Ti4CdC2As [P-6m2] was studied in SevenNet-0 (machine-learned potential), where its bulk modulus B equals 122 GPa.
Within r²SCAN, BaCr2O5 [Pmmn, orthorhombic] (uniaxial strain ∥ [001]: +3%) (remark: doubtful: the result may have an error that comes from the set-up or the analysis) is found to have a highest spin magnetic moment among all atomic sites of 1.599 μB.
Within HSE06, Pd2CuAuZn [Cmcm, orthorhombic] is found to have a D(E) averaged from about 0.2 eV below to about 0.2 eV above EF of 0.231 states/eV per atom.
Within GGA-PBEsol, W3VMn8 [P3m1, trigonal] ((0001) in-plane biaxial strain of -1.2%) is found to have a D(E) averaged from about 0.4 eV below to about 0.4 eV above EF of 1.320 states/eV per atom, an E(ε) − E(0) of 5.840 meV atom⁻¹ and a mean in-plane normal stress in the tension-positive convention of -6.718 GPa.
Sc3Fe2Co6Ni [R-3m, rhombohedral] was studied in GGA-PBEsol, where its enthalpy of formation equals -0.26 eV per atom.
Within SevenNet-l3i5 (machine-learned potential), Nb2SiC [P63/mmc, hexagonal] is found to have a lowest zone-center optical phonon frequency (negative if imaginary) of 88.16 cm-1.
Ba2Cu6In [P-3m1, trigonal] (lattice parameters set to Ba2Ag6In values) was studied in GGA-PBEsol, where its R at 589 nm equals 61.38 %, its RI at 589 nm equals 1.962, its extinction coefficient at 589 nm equals 3.398, its RI at 193 nm equals 0.799 and its extinction coefficient at 193 nm equals 1.326.
Within B3LYP, K2Hf2O5 [C2/m, monoclinic] is found to have a calculated band gap of 5.50 eV.
Within HSE06, Cd2RhAl3 [R-3m, rhombohedral] (at p = 10 GPa) is found to have a calculated band gap of 0.00 eV.
Sc3GeN2 [P63/mmc] (at 6 GPa) was studied in r²SCAN, where its volume per atom equals 13.6 Å³ per atom.
Within r2SCAN+rVV10, BaAl2ZrO6 [R32, rhombohedral] is found to have a volume per atom of 10.8 Å³ per atom.
VCrIr6 [P4/mmm, tetragonal] was studied in WC (remark: doubtful: it includes the strain energy of another functional's geometry), where its enthalpy of formation equals -0.33 eV per atom.
Within HSE06, MgFePd6 [P4/mmm, tetragonal] is found to have a calculated band gap of 0.00 eV.
Within LDA+SOC, Fe2Si [P-3m1] (-1.6% uniaxial strain along [0001]) is found to have a net magnetic moment μ of 0.64 μB/atom.
Within GGA-PBEsol, Cr3Pt4Cu [P4/mmm, tetragonal] (remark: not the ground state; without LO-TO splitting) is found to have a highest Γ-point phonon frequency of 319 cm-1.
Within rev-vdW-DF2, TiMoReSe6 [Cm] (-2.4% biaxial strain in the (010) plane) is found to have a volume per atom of 19.8 Å³ per atom.
MgGeO3 [P21/m, monoclinic] (at p = 4 GPa) was studied in PET-MAD-S 1.6+D3(BJ) (machine-learned potential), where its volume per atom equals 11.2 Å³ per atom. As measured, MgGeO3 (C2/c) at ambient pressure has a volume of 10.88 Å³/atom (293 K, diffraction).
Within WC, BaCuCrAs2 [I-4m2] (spins up-up-down) is found to have a net magnetic moment μ of 0.15 μB/atom.
Within PET-MAD-S 1.6 (machine-learned potential), NaCaLuF6 [P3, trigonal] (remark: without LO-TO splitting) is found to have a highest Γ-point phonon frequency of 435 cm-1.
Within GGA-PBEsol, NbHfB2 [Amm2, orthorhombic] is found to have a calculated band gap of 0.00 eV.
Within r²SCAN, Hf4PdPtNi2Si4 [Pm, monoclinic] is found to have an enthalpy of formation of -0.87 eV per atom.
Ra2LaOsO6 [Fm-3m, cubic] was studied in MS1, where its calculated band gap equals 0.40 eV.
Within GGA-PBEsol, FeNi5 [P4/mmm, tetragonal] is found to have a volume per atom of 10.5 Å³ per atom.
tetragonal zircon BiVO4 [I41/amd, tetragonal] ((001) in-plane biaxial strain of +1.2%) was studied in GGA-PBEsol, where its volume per atom equals 14.5 Å³ per atom. In experiments on unstrained BiVO4 (I41/amd), the volume is 14.63 Å³/atom (diffraction).
Co2Ni3Pt5Cu6 [P1] (P1 order with 59% unlike pairs) was studied in HSE06, where its calculated band gap equals 0.00 eV.
Within r2SCAN+SOC, SrAu2In2 [P4/nmm] is found to have an enthalpy of formation of -0.63 eV per atom.
ordered Zr0.75Ti0.25O2 [P-43m, cubic] (at p = 7.5 GPa) was studied in LDA (VWN), where its calculated direct gap Eg,dir equals 3.483 eV.
GaB4NP4 [R3m, rhombohedral] was studied in MACE-MPA-0 (machine-learned potential), where its volume per atom equals 11.6 Å³ per atom.
Within PET-OMat-S (machine-learned potential), Al7AsSb6 [I-4m2, tetragonal] is found to have an enthalpy of formation of -0.18 eV per atom.
Mg3TeSe2 [Immm, orthorhombic] ((010) in-plane biaxial strain of +1%) was studied in GGA-PBEsol, where its average electron effective mass equals 0.25 m_0.
Within r2SCAN+D3(BJ), HgN6 [P21/c, monoclinic] ((100) in-plane biaxial strain of +1.5%) is found to have a harmonic average of the effective mass of holes over crystal directions of 2.472 m_0.
Ti3VMoC5 [Cm, monoclinic] was studied in PET-OMat-S (machine-learned potential), where its volume per atom equals 9.9 Å³ per atom.